## Mg₂OSe (Pmmn, no. 59), N_Se defect, under the most favorable growth conditions for the defect
r2SCAN with HSE06 band edges results
remark: further charges may be stable
defect formation energy at the valence band maximum (q = 0): 2.59 eV
defect formation energy at the valence band maximum (q = -1): 3.43 eV

## strontium zinc silicate (Sr₂ZnSi₂O₇) (P-42₁m, no. 113), P_Si defect, under the most favorable growth conditions for the defect
r2SCAN with HSE06 band edges results
defect formation energy at the valence band maximum (q = +1): -2.92 eV
defect formation energy at the valence band maximum (q = -1): 7.07 eV

## L-SbOF (Pnma)
r2SCAN+rVV10 results
cell volume per atom: 16.1 Å3/atom
lab value: volume 16.62 Å³/atom (diffraction)

## Rb2Ag(SCN)3 (P21/c), (110) surface, ending in Rb over N and N, from the bulk band edges
r²SCAN results
VBM depth below vacuum: 5.12 eV

## ilmenite magnesium metastannate, Oᵢ defect
HSE results
(2+/+) CTL above the VBM: 0.34 eV
(2+/+) CTL below the CBM: 4.17 eV
(+/0) CTL above the VBM: 1.07 eV
(+/0) CTL below the CBM: 3.44 eV
(0/2−) CTL above the VBM: 3.49 eV
(0/2−) CTL below the CBM: 1.02 eV

## AgMo₆Te₆ (001) (C2/m, no. 12), Te termination above Te and Mo
r2SCAN+rVV10 results
work function: 5.11 eV

## Ti₂Se₃ (10-10) (R-3, no. 148), Ti₂Se₃ termination above Ti₂Se₃
r²SCAN results
tensile surface stress τ averaged over in-plane directions: -0.5 N/m

## kyanite-type Al₂GeO₅, N_O defect, Wyckoff position 2i (0.25, 0.51, 0.73), at the chemical potential limit that most favours the defect
r2SCAN with HSE06 band edges results
remark: further charges may be stable
defect formation energy at mid-gap: 2.96 eV